Simulation summary

RPBE gives Ni8Si (space group I4/mmm) (compare: mixture) a V_RPBE of 11.10 Å3/atom, an E_form (GGA-RPBE) of -0.170 eV per atom and a maximum local magnetic moment (RPBE) of 0.42 Bohr magnetons.
r²SCAN+rVV10 gives TiTaN (space group P4/nmm) a net spin moment of 0.00 μ_B/atom.
r2SCAN meta-GGA gives SmNbSi (space group P4/nmm) an atomic volume of 21.7 Å3/atom.
RPBE gives the (10-13) surface of La3Al4Si6 (space group P-3m1) an E_ads(H) from RPBE of -0.31 eV.
r²SCAN+rVV10 gives K2Sn2Se3 (space group I213) a calculated energy gap of 1.17 eV.
r2SCAN meta-GGA predicts that Fe5Ni (001) (space group Cmmm) has an E_surf of 2.44 J/m^2.
r²SCAN+rVV10 predicts that FeGa (space group P4/mmm) has an atomic volume of 12.7 Å3/atom. Measurements on FeGa (R-3m) find a volume of 13.33 Å³/atom (diffraction).
the study of a defect (r²SCAN+rVV10, against HSE06's band edges) predicts that S in an interstitial position (S_{i}) in GeAsSe (space group Pnna) has a defect formation enthalpy at mid-gap E_F under the growth conditions most favourable to the defect of 1.67 eV and an interstitial E_f at E_F = E_g/2 (elemental chemical potential) of 1.23 eV.
HSE06 hybrid DFT predicts that Gd3YO6 (space group R-3) has a calculated minimum direct band gap of 5.52 eV.
HSEsol predicts that Cs16Ag8Sc7GaBr48 (space group Fm-3m) has a net spin moment of 0.00 μ_B/atom.
r2SCAN meta-GGA gives Pt3Sn2 (110) (space group Cmcm) a WF of 4.51 eV.
r2SCAN meta-GGA predicts that FeRhAl2 (space group P4/mmm) has a largest atomic magnetic moment of 2.21 Bohr magnetons, a saturation magnetization of 0.00 T, a modulus of the electron spin polarization P(E_F) of 0.00 % and a ferromagnetic stabilization energy relative to the lowest competing magnetic order of -47 meV per magnetic atom.
r2SCAN meta-GGA gives PrPd2Al (space group Pnma) a bulk modulus of 101 GPa.
r2SCAN meta-GGA gives a neutral Li vacancy (VLi) in rocksalt lithium bromide a vacancy-induced change in total magnetic moment of 0.00 Bohr magnetons.
HSE06 hybrid DFT gives Ga4SnSb2Se (space group I-4) a calculated minimum direct band gap of 0.50 eV.
r²SCAN+rVV10 gives GeSi3 (space group P-4m2) an atomic volume of 20.6 Å3/atom.
r2SCAN meta-GGA predicts that CuMg2GaS4 (space group I-42m) has an atomic volume of 20.5 Å3/atom.
r2SCAN meta-GGA predicts that NaCaAsO4 (010) (space group Pnma) (on: cation) has an adsorption energy of H2O at a cation site of -1.52 eV, an adsorption energy of NH3 at a cation site of -0.94 eV and an adsorption energy difference (H2O minus NH3) at a metal or metalloid cation site of -0.58 eV.
RPBE predicts that the (0001) surface of Sn3Sb4 (space group R-3m) has a WF of 4.11 eV.
r2SCAN meta-GGA gives the (10-10) surface of Pu2Sn (space group P63/mmc) an E_surf of 0.99 J/m^2.
r²SCAN+rVV10 predicts that Mg2CdSe3 (space group Cmc21) has an atomic volume of 26.8 Å3/atom.
r²SCAN+rVV10 predicts that Dy3GaO6 (space group Cmc21) has an E_f of -3.55 eV per atom.
r2SCAN meta-GGA gives HfNbB3 (170) (space group Cmcm) a WF of 4.41 eV.
G0W0 with spin-orbit coupling gives rocksalt-derived Mg2NbN3 (space group C2/m) a calculated energy gap of 1.82 eV.